Calculated properties

We ran DFT (PBEsol) on InPS4 (space group I-4) (-0.75% biaxial strain in the (100) plane) and found that its static dielectric constant is 10.

We ran DFT-LDA on tetragonal MgKSb (space group P4/nmm) (remark: doubtful) and found that its static dielectric constant is 12.

We ran DFT (PBEsol) on cubic rubidium trifluorocadmate (space group Pm3̄m) (lattice parameters set to CsCdF₃ values) and found that its static dielectric constant is 22.

We ran DFT (PBE) on CLYC (caesium lithium yttrium chloride) and found that its static dielectric constant is 15.

When cubic titanium orthosilicate (space group F4̄3m) (6 GPa) is calculated with DFT (PBEsol), the static dielectric constant is 5. Measurements on Ti0.5Si0.5O2 (alloy) find a static permittivity of 23 (sol-gel film calcined at 600 C, 0.5 kHz to 13 MHz, approximate).

We ran DFT-LDA on cubic titanium(IV) oxide (space group Fd3̄m) (under biaxial strain of +1.5% in the (001) plane) and found that its static dielectric constant is 7. Measurements on unstrained TiO2 (phase not stated) find a static permittivity of 100 (same at 1 MHz).

We ran DFT (PBEsol) on tetragonal calcium zirconium trioxide (space group P4mm) (lattice parameters set to PbZrO₃ values) and found that its static dielectric constant is 83. In experiments on unstrained CaZrO3 (Pnma), the static permittivity is 27 (ceramic, at microwave frequency).

We ran PBEsol+D3(BJ) on 2H-copper(I) aluminate (space group P6₃/mmc) (+2.4% equibiaxial strain in (0001), other strain components zero) and found that its static dielectric constant is 10. As measured, unstrained CuAlO2 (R-3m) has a static permittivity of 5.5 (single crystal, along c, polarized infrared reflectance).

We ran DFT (PBEsol) on rhombohedral ordered Sc₀.₅In₀.₅N (space group R3̄m) (under biaxial strain of +0.8% in the (0001) plane) and found that its static dielectric constant is 46.

We ran DFT (PBEsol) on α-trilithium antimonide and found that its static dielectric constant is 12.

When trigonal ordered Ga₀.₂₅Al₀.₇₅N (space group P3m1) (under uniaxial strain of +1.6% in the [0001] direction) is calculated with DFT (PBEsol), the static dielectric constant is 9.

We ran DFT (PBEsol) on InAlP2 (space group P3m1) (on the lattice of GaAlP2) and found that its static dielectric constant is 11.